Nb2VCo9 in P63mc by PBE -> maximum atom-resolved spin moment 1.510 Bohr magnetons
WMoZn12 in R-3m by PBEsol -> maximum atom-resolved spin moment 0.001 Bohr magnetons
TiHf2NbO8 in P2 by PBE -> maximum atom-resolved spin moment 0.353 Bohr magnetons
CsCoFeF6 in C2/c by r²SCAN -> maximum atom-resolved spin moment 4.250 Bohr magnetons
KCr4Mn3O12 in Im-3 by r²SCAN -> maximum atom-resolved spin moment 3.820 Bohr magnetons
Sr2CoAlO5 in Ima2 by r²SCAN -> maximum atom-resolved spin moment 2.870 Bohr magnetons
Cs2Ni2Cl3I3 in Cm, spins ferromagnetic by PBE -> maximum atom-resolved spin moment 1.364 Bohr magnetons
Mn2ZrTiO6 in R3 by PBE (remark: not the ground state) -> maximum atom-resolved spin moment 4.423 Bohr magnetons
Bi4NiGa7O18 in P2 by PBE+U -> maximum atom-resolved spin moment 1.250 Bohr magnetons
MgCr3Ni4O12 in Im-3 by r²SCAN -> maximum atom-resolved spin moment 2.890 Bohr magnetons
Mn2Ti2O7 in C2/m by PBE+U -> maximum atom-resolved spin moment 3.850 Bohr magnetons
post-perovskite CaIrO3 by HSE03 (remark: doubtful) -> maximum atom-resolved spin moment 0.476 Bohr magnetons
LuFe2O4 in C2/m by r²SCAN -> maximum atom-resolved spin moment 3.789 Bohr magnetons
LiV8GaO16 in P-1 by r²SCAN -> maximum atom-resolved spin moment 1.800 Bohr magnetons
SnPt2ReS8 in Cm by HSE06 -> maximum atom-resolved spin moment 1.843 Bohr magnetons
Re4Se5Te3 in P3m1, lattice parameters set to W4Se5Te3 values by PBE+D3(BJ) (remark: doubtful) -> maximum atom-resolved spin moment 0.426 Bohr magnetons
GdCo2SiC in Cmcm by PBE+U -> maximum atom-resolved spin moment 6.880 Bohr magnetons
Sr2TiMnO6 in P4/mmm by PBE -> maximum atom-resolved spin moment 2.577 Bohr magnetons
TiNbO4 in I-4m2 by HSEsol -> maximum atom-resolved spin moment 0.491 Bohr magnetons
SrCaTiMnO6 in Pmmm, -1.5% biaxial strain parallel to (001) by PBEsol -> maximum atom-resolved spin moment 2.278 Bohr magnetons, E_strained − E_unstrained 6.271 meV/atom, ⟨σ∥⟩ (tension positive) -6.104 GPa
YFeO3 in P63/mmc, (0001) in-plane biaxial strain of +4.5%, no out-of-plane cell relaxation by SCAN (remark: not the ground state) -> maximum atom-resolved spin moment 4.122 Bohr magnetons
Li2MnRhF7 in Ima2 by PBE+U -> maximum atom-resolved spin moment 4.640 Bohr magnetons
CsVBr3 in P63/mmc by PBE -> maximum atom-resolved spin moment 2.596 Bohr magnetons; vs measured: ordered moment = 1.87 μB (for V, neutron diffraction)
CrSi2 in Fm-3m by HSEsol -> maximum atom-resolved spin moment 3.406 Bohr magnetons